First-principles data

compound, space group, system, method, remark, result, experiment
Y4AsN2Se, "P2/m, monoclinic", -, PET-MAD-S 1.6 (machine-learned potential), -, lowest zone-center optical phonon frequency (negative if imaginary) 118.2 1/cm, -
SnPtO4, "Cmmm, orthorhombic", (100)-plane biaxial strain: +1.5%, HSEsol, -, calculated VBM–CBM gap 1.47 eV, -
OsSnPb, "Ima2, orthorhombic", -, GGA-PBEsol, -, formation energy per atom 0.36 eV atom⁻¹, -
B3Al5As3Sb5, "R3m, rhombohedral", -, r2SCAN meta-GGA, -, formation energy per atom 0.03 eV atom⁻¹, -
B4P3Bi, "I-42m, tetragonal", -, SOGGA11, -, m_e* 0.20 mₑ, -
AgCuZnGeTe4, "I-4, tetragonal", (001)-plane biaxial strain: +1%, SevenNet-0 (machine-learned potential), -, total energy per atom referenced to zero strain 0.641 meV atom⁻¹; average in-plane stress (σ_xx + σ_yy)/2 (tensile > 0) 0.335 GPa, -
Ba5Sr3Ca2Zn2, "Imm2, orthorhombic", -, rev-vdW-DF2, doubtful: it includes the strain energy of another functional's geometry, formation energy per atom -0.08 eV atom⁻¹, -
CrN, "I4/mmm, tetragonal", -, BEEF-vdW, -, V/N 9.0 Å^3/atom, CrN (Fm-3m): volume 8.92 Å³/atom (diffraction)
Cu2MnGa, Fm-3m, -, MACE-MPA-0 (machine-learned potential), -, Hill shear modulus 33.84 GPa; E_Hill 92.30 GPa; elastic stiffness c11 123.8 GPa; elastic stiffness c12 107.7 GPa; elastic stiffness c44 78.42 GPa; Hill-averaged Poisson ratio 0.364, -
Ba2LaCoO6, "Fm-3m, cubic", -, MACE-MPA-0 (machine-learned potential), -, bulk elastic modulus 106 GPa, -
Nb3WSi2C6, P3m1, +3% shear strain between [11-20] and [0001], MACE-MPA-0 (machine-learned potential), -, total energy per atom referenced to zero strain 0.815 meV atom⁻¹; shearing stress (τ) 0.773 GPa, -
Ba2PbGe2O7, "I4/mmm, tetragonal", pressurized to 10 GPa, GGA-PBEsol, -, V/N 12.4 Å^3/atom, -